compound & space group & system & theory & volume [Å³/atom] & expt. \\
\hline
TiCo & Pm-3m & no spin & r²SCAN+rVV10 & 12.7 & - \\
MgGa$_3$As$_3$Te & R3m, #160 & - & r²SCAN+rVV10 & 25.0 & - \\
Zr$_{36}$VGe$_{17}$N$_{18}$ & P$\bar{6}$m2, #187 & - & r2SCAN meta-GGA & 15.9 & - \\
Ti$_2$Mn$_3$Si & P6$_3$/mmc, #194 & - & r2SCAN meta-GGA & 13.5 & - \\
Sc$_3$TeS & Pnma, #62 & - & r2SCAN meta-GGA & 20.9 & - \\
YAl & Pm$\bar{3}$m, #221 & - & r2SCAN meta-GGA & 23.4 & - \\
Sc$_3$Ni$_6$Ge$_2$ & Im$\bar{3}$m, #229 & - & r²SCAN+rVV10 & 13.8 & - \\
La$_2$NiP & Cmcm, #63 & - & r²SCAN+rVV10 & 26.0 & - \\
Ga$_2$AuTm & Cmcm & - & r2SCAN meta-GGA & 18.6 & - \\
Au$_2$CdZn & P4/mmm, #123 & - & r2SCAN meta-GGA & 17.2 & - \\
Sc$_{24}$Ge$_8$N$_{16}$F & P$\bar{6}$m2, #187 & non-spin-polarized & r2SCAN meta-GGA & 13.9 & - \\
HfZr$_3$N$_4$ & Pm$\bar{3}$m, #221 & - & r2SCAN meta-GGA & 11.9 & - \\
CdAlSbTe & R3m, #160 & non-spin-polarized & r²SCAN+rVV10 & 31.6 & - \\
Mg$_3$Au$_2$Ga$_3$ & Cmcm, #63 & - & r2SCAN meta-GGA & 18.6 & - \\
ScHf2Sn & Cmcm & - & r2SCAN meta-GGA & 23.3 & - \\
YZrGa$_3$ & Cmcm, #63 & - & r2SCAN meta-GGA & 20.1 & - \\
PrMnO$_4$ & I4$_1$/amd, #141 & - & r2SCAN meta-GGA & 14.6 & - \\
Mn$_5$Ga$_2$Ge & I4/mmm, #139 & - & r2SCAN meta-GGA & 14.0 & - \\
MgCdO$_2$ & R$\bar{3}$m, #166 & - & r²SCAN+rVV10 & 11.1 & - \\
In$_{12}$TaSb$_3$O$_{28}$ & C2/m, #12 & - & HSE06 hybrid DFT & 12.1 & - \\
Ga4GeSb2Se & I-42m & - & HSE06+D3 & 25.4 & - \\
Al$_4$V$_2$O$_9$ & P$\bar{3}$c1, #165 & - & r²SCANh & 9.0 & - \\
blossite (copper pyrovanadate) & - & - & r2SCAN meta-GGA & 12.8 & volume = 12.67 Å³/atom (diffraction) \\
ZrTiZnN & Cmcm, #63 & - & r2SCAN meta-GGA & 13.9 & - \\